DFT results

rev-vdW-DF2 run on InAl5As3Sb3 (space group P3m1) finished: V/N = 27.5 Å3/atom
PBE0 run on Mg2AgGaS4 (space group I-42m) finished: V/N = 22.1 Å3/atom
hybrid DFT (HSE06) run on tetragonal intermetallic TiAg2In4 (space group P4/mmm, tetragonal) finished: V/N = 21.3 Å3/atom
optB88-vdW run on monoclinic Se2Te (space group C2/m, monoclinic), -1% uniaxial strain parallel to [001] finished: V/N = 28.7 Å3/atom
SevenNet-l3i5 (machine-learned potential) run on hexagonal intermetallic AlGa (space group P-6m2, hexagonal) finished: V/N = 17.8 Å3/atom
optB88-vdW run on cubic H2Lu finished: V/N = 10.4 Å3/atom [measured: volume 10.62 Å³/atom (diffraction)]
r²SCAN+rVV10 run on trigonal Cd2O2PbS2Sr (space group P3m1, trigonal) finished: V/N = 21.3 Å3/atom
DFT (PBEsol) run on pyrite-type GeN2, (001) in-plane biaxial strain of +1% finished: V/N = 8.7 Å3/atom